Simulation summary

Crystal; Space group; System; experiment; Functional; Remark; Result
ZrTiSnS6; -; 2D sheet, on the lattice of ZrTiSnSe6; -; DFT (PBE); -; E_vac − E_VBM 6.60 eV
cubic ordered Si0.875Ge0.125; P-43m; -; -; DFT (PBEsol); -; computed band gap 0.27 eV
hexagonal NaTlIn2C2; P-6m2; -; -; PET-MAD-S 1.6 (machine-learned potential); -; "Hill shear modulus 22.11 GPa; Hill Young's modulus EH 57.20 GPa; second-order elastic constant C11 132.6 GPa; second-order elastic constant C12 65.03 GPa; second-order elastic constant C13 13.42 GPa; second-order elastic constant C33 46.42 GPa"
SnO2; P6222; -; SnO2 (rutile, P42/mnm): band gap = 3.59 eV; HSE06@PBE; -; computed band gap 3.46 eV
rhombohedral FePtNi2; R-3m; -; -; SevenNet-0 (machine-learned potential); -; volume 12.4 Å³ per atom
monoclinic Cr3WSb4; P2/m; -; -; DFT (PBEsol); -; net magnetic moment μ 1.01 μB/atom
hcp Ag; P63/mmc; -; -; DFT (r2SCAN); without LO-TO splitting; highest optical phonon frequency at Γ 165 cm-1
cubic PbSrHf2O6; Fm-3m; -; -; MACE-MPA-0 (machine-learned potential); -; lowest Γ-point phonon frequency excluding acoustic modes (imaginary reported as negative) -158.7 cm-1
Ta5V2C6Si; R3m; +3% biaxial strain in the (0001) plane; -; PET-OMat-S (machine-learned potential); -; volume 11.8 Å³ per atom
cubic GeHfO4; F-43m; -; -; DFT (PBEsol); -; "lowest Γ-point phonon frequency excluding acoustic modes (imaginary reported as negative) 37.89 cm-1; average high-frequency dielectric constant 2.298; mean long-wavelength refractive index 1.516; optical birefringence (extraordinary minus ordinary) 0.000"
tetragonal HgTe; I-4m2; -; HgTe (F-43m): volume = 33.70 Å³/atom (diffraction); PET-OMat-S (machine-learned potential); -; volume 28.7 Å³ per atom
rhombohedral ordered Ga0.5Al0.5P0.5Sb0.5; R3m; +1.5% biaxial strain in the (10-10) plane; -; GW (G₀W₀@PBE); -; computed lowest direct band-gap energy E_dir 0.941 eV
Cs2SrGeI6; P4/mmm; at 1.5 GPa; -; DFT (PBE); -; "lattice parameter a 6.105 angstrom; cell parameter along the c axis 12.15 angstrom; mass density 4.354 g/cm^3; ⟨dNN⟩ 3.236 angstrom; average of the 6 shortest interatomic distances from the Sr site 3.095 angstrom"
Lu2TaNbO8; P2; -; -; TPSS; doubtful: it includes the strain energy of another functional's geometry; ΔEf -3.18 eV/atom
rhombohedral PdNi; R-3m; -0.75% biaxial strain in the (0001) plane; -; revTPSS; -; "N(E) within ~0.2 eV of EF 1.320 states/eV per atom; average band velocity magnitude at EF 3.157 10⁵ m/s; electron spin polarization in an energy window around EF -73.00 %; highest spin moment of any atom 0.803 μ_B"
Ta5MoN6; P-31m; -; -; SevenNet-l3i5 (machine-learned potential); -; volume 10.8 Å³ per atom
K2BiCPO7; P21/m; +3% uniaxial strain along [100]; -; HSE06@PBE; -; computed lowest direct band-gap energy E_dir 5.421 eV
trigonal Al3As2P; P3m1; -; -; DFT (PBEsol); -; me* 0.32 m0
orthorhombic ordered Sn0.125Si0.875; Amm2; -; -; GFN1-xTB (tight binding); -; volume 23.0 Å³ per atom
tetragonal Sr3ScNbO7; I4mm; -; -; SevenNet-l3i5 (machine-learned potential); -; volume 14.8 Å³ per atom
trigonal MoTiTe4; P-3m1; on the lattice of HfTiTe4; -; DFT (r2SCAN); -; N(E) within ~0.2 eV of EF 0.507 states/eV per atom
orthorhombic AlB3N3P; Pmm2; -; -; DFT-LDA; -; volume 10.9 Å³ per atom
MoTeSe; R3m; +3% biaxial strain in the (0001) plane; -; MACE-MPA-0+D3(BJ) (machine-learned potential); -; volume 22.9 Å³ per atom
monoclinic CoNi3Si8; C2/m; -; -; DFT (PBEsol); -; "lattice parameter a 12.55 angstrom; unit-cell edge length b 3.792 angstrom; cell parameter along the c axis 6.545 angstrom; mass density 4.976 g/cm^3; ⟨dNN⟩ 2.300 angstrom; angle between the a and c axes of the conventional cell 100.1 deg"